First-principles data

r²SCAN gives orthorhombic HfGeO4 (hafnium germanate) [Cmmm] an atomic volume of 11 Å^3/atom. Measurements on HfGeO4 (I41/a) find a volume of 10.34 Å³/atom (diffraction).
PW91 predicts that hexagonal CP2Sc2Zn2 [P-6m2] (-3.6% (0001) biaxial strain) (remark: doubtful: it includes the strain energy of another functional's geometry) has a ΔE vs. the undeformed cell of 32.26 meV per atom.
r²SCAN gives a 2D sheet of SSeW (remark: doubtful) a CBM depth below vacuum of 4.2 eV.
PBE predicts that GeSi6C6Sn [R3m] (+2% uniaxial strain along [11-20], other dimensions held) has a mean nearest-neighbor separation of 1.950 angstrom, a shortest Si–neighbor distance in the first coordination shell of 1.851 angstrom and a distance from silicon to the furthest atom in its first coordination sphere of 1.982 angstrom.
SevenNet-0+D3(BJ) (machine-learned potential) gives trigonal Mo2Se7TeW2 [P3m1] (+2% (0001) biaxial strain) a ΔE vs. the undeformed cell of 10.55 meV per atom and an avg. in-plane stress (+ = tension) of 3.967 GPa.
HSE06 predicts that orthorhombic AsPRu [Pmn21] (uniaxial [001] strain of -0.75%) has a calculated Eg (direct) of 1.541 eV.
PBE predicts that rhombohedral Bi2CaZr [R-3m] has a density of states N(E) averaged over approximately EF ± 0.2 eV of 0.280 states/eV per atom and a mean magnitude of the group velocity on the Fermi surface of 5.438 10⁵ m/s.
PBEsol predicts that Ge3SiO8 [Imm2] has an atomic volume of 9 Å^3/atom.
PW91 predicts that Co6PtNi [P4/mmm] has a density of states N(E) averaged over approximately EF ± 0.2 eV of 1.095 states/eV per atom, a spin polarisation of the electronic states near the Fermi level of -69.14 % and a maximum atom-resolved spin moment of 1.732 μ_B.
CHGNet 0.3.0 (machine-learned potential) predicts that a 2D sheet of Bi2Se3 (bismuth selenide) has an average in-plane Young's modulus Y2D of 2.22 N/m.
PBE predicts that monoclinic CuP2 (copper diphosphide) [P21/c] (-0.5% (010) biaxial strain) has a ΔE vs. the undeformed cell of 0.614 meV per atom.
r²SCAN predicts that CdZn2Ga2O6 [R3m] has an average electron effective mass of 0.19 m₀.
rev-vdW-DF2 predicts that tetragonal HfN2Zr [P4/mmm] (uniaxial [100] strain of +1%) has an atomic volume of 12 Å^3/atom.
r²SCAN gives tetragonal O2TeV2 [I41md] a density of states N(E) averaged over approximately EF ± 0.2 eV of 0.752 states/eV per atom, a spin polarisation of the electronic states near the Fermi level of 72.90 % and a maximum atom-resolved spin moment of 1.639 μ_B.
rVV10 gives trigonal Ge2S3Sc2Se2 [P3m1] (-1% (0001) biaxial strain) a strain along the (0001) plane normal of 0.729 %.
PBEsol predicts that a sheet of PbCdBr4 (+0.5% biaxial strain in its plane) has a directionally averaged hole effective mass (harmonic mean) of 1.125 m₀, a ΔE vs. the undeformed cell of 0.128 meV per atom and an average in-plane stress (tensile positive) of 0.136 N/m.